crystal	symmetry	case	expt.	functional	result
Cs2I6Sn double perovskite	-	-	a = 11.67 Å	r2SCAN	a 11.84 Å; calculated density 4.590 g/cm3; mean nearest-neighbour distance 3.174 Å; smallest first-neighbour distance of iodine 2.884 Å; d_max from I to its first coordination shell 2.884 Å
HfN3Ru2	P-3m1	-	-	PBEsol	a 3.236 Å; cell length c 6.617 Å; calculated density 11.70 g/cm3; mean nearest-neighbour distance 2.140 Å
AlAsGa3P3	Amm2	-	-	PBE	a 3.935 Å; lattice parameter b 7.872 Å; cell length c 11.13 Å; calculated density 3.892 g/cm3; mean nearest-neighbour distance 2.394 Å
C5Hf3Zr2	C2/m	uniaxial strain ∥ [001]: -0.8%	-	PBE	a 10.95 Å; lattice parameter b 3.311 Å; cell length c 8.027 Å; calculated density 10.18 g/cm3; mean nearest-neighbour distance 2.325 Å; smallest first-neighbour distance of carbon 2.321 Å
Mg4CuSe5	I4/mmm	-	-	PBEsol	a 3.803 Å; cell length c 26.87 Å; calculated density 4.748 g/cm3; mean nearest-neighbour distance 2.637 Å; smallest first-neighbour distance of copper 2.570 Å; d_max from Cu to its first coordination shell 2.689 Å
PdSeTe	C2/m	-	-	PBE	a 12.00 Å; lattice parameter b 3.953 Å; cell length c 6.863 Å; calculated density 7.606 g/cm3; mean nearest-neighbour distance 2.609 Å; β (conventional cell) 122.9 deg
GaO8P2Sc	P-4	-	-	PBEsol	a 5.142 Å; cell length c 7.714 Å; calculated density 2.480 g/cm3; mean nearest-neighbour distance 1.601 Å
BCoFe	Pbcm	uniaxial strain ∥ [001]: +1.5%	-	PBE	a 5.003 Å; lattice parameter b 5.010 Å; cell length c 4.267 Å; calculated density 7.799 g/cm3; mean nearest-neighbour distance 2.138 Å; smallest first-neighbour distance of boron 2.121 Å
Co2NiSi6	P-3m1	(0001) in-plane biaxial strain of -1.5%	-	PBEsol	a 3.702 Å; cell length c 9.348 Å; calculated density 5.164 g/cm3; mean nearest-neighbour distance 2.275 Å; smallest first-neighbour distance of nickel 2.295 Å; d_max from Ni to its first coordination shell 2.363 Å
cubic Ba2BiO6Ta	Fm-3m	-	-	PBEsol	a 8.570 Å; calculated density 8.025 g/cm3; mean nearest-neighbour distance 2.224 Å; shortest distance between bismuth and a neighbouring atom 2.304 Å
CaPbPd2Zr	Cmmm	at 3 gigapascals	-	PBEsol	a 10.51 Å; lattice parameter b 10.94 Å; cell length c 3.476 Å; calculated density 9.164 g/cm3; mean nearest-neighbour distance 2.775 Å; smallest first-neighbour distance of lead 2.982 Å
Al2CdHgIn2O8	Pm	(001) in-plane biaxial strain of -2.4%	-	PBE	a 5.665 Å; lattice parameter b 3.272 Å; cell length c 9.578 Å; calculated density 6.915 g/cm3; mean nearest-neighbour distance 2.016 Å; smallest first-neighbour distance of indium 2.161 Å